First-principles data

HSE06@PBE run on SnPtSe2S2, two-dimensional (2D) nanosheet, both in-plane lattice constants changed by +4.5% finished: IP = 6.27 eV
PET-OMat-S (machine-learned potential) run on half-Heusler YPtSb, -1% (001) biaxial strain finished: min. optical phonon freq. at Γ (imag. as negative) = 124.9 cm^-1
PBEsol run on tetragonal Si3GeSn2 (space group #119), P = 2 GPa finished: lattice parameter a = 4.092 Å, unit cell dimension c = 17.40 Å, mass per unit volume = 4.494 g/cm^3, mean nearest-neighbour distance = 2.488 Å, d_min(Ge–first shell) = 2.429 Å, longest Ge bond length in the first coordination shell = 2.429 Å
PET-OMat-S (machine-learned potential) run on cubic Mn6GaCuN2 (space group #225) finished: average volume per atom = 10.8 A^3/atom
PBE+U run on orthorhombic EuMoBC (space group #62) finished: largest local magnetic moment (spin contribution) = 6.640 μ_B
rev-vdW-DF2 run on tetragonal SnSiTe (space group #129), ε_biax = +2.4% in the (001) plane, all other strains zero finished: theoretical electronic band gap = 0.00 eV
PBE run on A-La2O3, uniaxial [1-100] strain of -2% finished: avg. transverse strain ε_T = 0.934 %
revPBE run on LaScO3 (space group P3m1) finished: directionally averaged hole effective mass (harmonic mean) = 1.892 m0
PBE run on orthorhombic TaNbN2 (space group #51) finished: formation energy from the elements = -1.11 eV per atom
GFN1-xTB (tight binding) run on rhombohedral TiSi4C5 (space group #160) finished: directionally averaged hole effective mass (harmonic mean) = 1.289 m0
AM05 run on Nb (space group Im-3m) finished: average volume per atom = 17.5 A^3/atom; vs experiment: volume = 18.56 Å³/atom (diffraction)
r2SCAN run on cubic Cs2KInI6 (space group #225), -2.4% (001) biaxial strain (remark: doubtful) finished: directionally averaged hole effective mass (harmonic mean) = 1.095 m0
r2SCAN run on trigonal La2MgIn9 (space group #164) finished: lattice parameter a = 6.637 Å, unit cell dimension c = 8.292 Å, mass per unit volume = 7.010 g/cm^3, mean nearest-neighbour distance = 3.272 Å, d_min(La–first shell) = 3.324 Å, longest La bond length in the first coordination shell = 3.420 Å
PBEsol run on rhombohedral AuBiPI (space group #160) finished: mass per unit volume = 8.433 g/cm^3, mean nearest-neighbour distance = 2.779 Å, lattice parameter a = 4.202 Å, ⟨d_NN⟩ (Au site, 6-fold coordination) = 2.701 Å
PET-OMat-S (machine-learned potential) run on L12 PdCu3 (space group #221) finished: min. optical phonon freq. at Γ (imag. as negative) = 145.3 cm^-1
CHGNet 0.3.0 (machine-learned potential) run on Ta2GeTe (space group Imm2) (remark: doubtful: it relaxed to a cell whose proportions differ from the given one's by over 8%) finished: average volume per atom = 20.6 A^3/atom
PBEsol run on B2 RhFe (space group Pm-3m) finished: K_0 = 226 GPa
MACE-MPA-0+D3(BJ) (machine-learned potential) run on In2Ga2SSe3 (space group P3m1), -1% biaxial strain in the (0001) plane finished: average volume per atom = 26.3 A^3/atom
r2SCAN run on orthorhombic GeSc2SeTe3 (space group #44), P = 1 GPa finished: average volume per atom = 27.4 A^3/atom
PBE run on monoclinic In3Ga4AlSb8 (space group #6) finished: formation energy from the elements = -0.14 eV per atom
PBE run on rhombohedral Al2NP (space group #160) finished: lattice parameter a = 3.481 Å, unit cell dimension c = 17.47 Å, mass per unit volume = 2.688 g/cm^3, mean nearest-neighbour distance = 2.040 Å, d_min(N–first shell) = 1.911 Å, longest N bond length in the first coordination shell = 2.077 Å
PBE+D3(BJ) run on hexagonal FeNbS4 (space group #187) finished: formation energy from the elements = -0.77 eV per atom
PBE0@PBE run on CaMg2Sb2 (space group P-3m1) finished: theoretical lowest direct band-gap energy E_dir = 2.569 eV
r2SCAN run on w-BN (space group #186), -2.25% (0001) biaxial strain finished: min. optical phonon freq. at Γ (imag. as negative) = 489.5 cm^-1